- BeAlAsPo (R3m), temperature: 300: Boltzmann equation in r2SCAN+rVV10 average κ_lat (r2SCAN+vdW, 300 K) 47.4 W/(m K), worst-direction phonon thermal conductivity kph at 300 K (Boltzmann transport, r2SCAN) 35.28 W/(m K), r2SCAN Boltzmann-transport lattice thermal conductivity anisotropy (highest/lowest direction) at 300 K 1.52, average phonon linewidth-to-frequency ratio at 300 K from the Boltzmann transport equation with r2SCAN 0.30 %, proportion of κL due to wave-like phonon tunnelling at 300 K (Boltzmann equation, r2SCAN) 0.00 %
- ferberite (ferrous tungstate): r2SCAN+U ΔHf -2.0 eV atom⁻¹ [expt.: formation enthalpy = -1155 kJ/mol (298 K)]
- orthorhombic MgZnO2 (Pmc21, No. 26), (010) surface: r2SCAN meta-GGA E_vac − E_VBM 6.5 eV
- rhombohedral BaSbO3 (R-3, No. 148): HSE06 hybrid DFT calculated VBM–CBM gap 1.5 eV [expt.: BaSbO3 (breathing-distorted cubic perovskite, Fm-3m): smallest direct gap = 2.54 eV (powder, 300 K, diffuse reflectance spectroscopy)]
- C14H3F4 (P-6), compare: mixture: RPBE GGA-RPBE atomic volume 11.32 A^3/atom, ΔEf (RPBE) -0.488 eV atom⁻¹
- tetragonal PdAu3H (P4/nmm, No. 129), start: PBEsol: G₀W₀@PBEsol excited-electron lifetime at 2 eV from one-shot GW on top of PBEsol 12.9 fs, inelastic mean free path λ for electrons at 2 eV from one-shot GW with a PBEsol starting point 14.9 nm, G0W0/PBEsol hot-hole lifetime at 2 eV 16.1 fs, hot-hole inelastic scattering length at 2 eV by G0W0 starting from PBEsol 3.8 nm, inelastic mean free path λ for electrons at 5 eV from one-shot GW with a PBEsol starting point 3.1 nm
- hexagonal CaHf3B8 (P6/mmm, No. 191): r2SCAN meta-GGA calculated VBM–CBM gap 0.0 eV
- tetragonal ErNi2P2 (I4/mmm, No. 139): r2SCAN meta-GGA r2SCAN resistivity of a square wire of width 8 nm at 300 K 26.2 μΩ cm
- cubic Cu4AgSn (F-43m, No. 216): r2SCAN, at 300 K with vibrations equilibrium volume at 300 K (r2SCAN + phonons) 14.45 A^3/atom
- cubic bismuth antimonide (Fm-3m, No. 225): r2SCAN+rVV10 elastic shear modulus 30 GPa, Young modulus 78 GPa
- orthorhombic vanadium hemicarbide (Pnma, No. 62), (011) surface: r2SCAN meta-GGA surface energy 3.0 J m⁻²
- tetragonal Cd2TeS (I-42d, No. 122), (102) surface: r2SCAN meta-GGA surface energy 0.3 J m⁻²